compound  symmetry  case  observed  method  remark  top zone-centre optical mode [cm-1]
wurtzite indium mononitride  P63mc, No. 186  -  InN (F-43m): highest zone-centre phonon = 457 cm⁻¹ (film, Raman scattering)  TPSS  without LO-TO splitting  553
RuFeTe4  P2/m  +2% uniaxial strain along [010]  -  DFT-LDA  without LO-TO splitting  280
Na6SbBi  P-6m2, No. 187  +2% uniaxial strain along [0001], other dimensions held  -  DFT (PBEsol)  without LO-TO splitting  188
strontium hafnium oxide (SrHfO3)  R3m, No. 160  at 10 GPa  -  DFT (PBEsol)  without LO-TO splitting  672
AlGa2InP4  P-4m2, No. 115  +3% uniaxial strain along [001]  -  DFT (PBEsol)  without LO-TO splitting  438
elemental sulfur (S)  P3221, No. 154  -  S (Fddd): highest zone-centre phonon = 476.8 cm⁻¹ (vibrational spectroscopy below 20 K)  PET-OMat-S (machine-learned potential)  without LO-TO splitting  487
MoW2NbSe8  Pmm2, No. 25  -  -  GFN1-xTB (tight binding)  without LO-TO splitting  301
AlGa4InN6  P3m1, No. 156  -  -  GFN1-xTB (tight binding)  without LO-TO splitting  529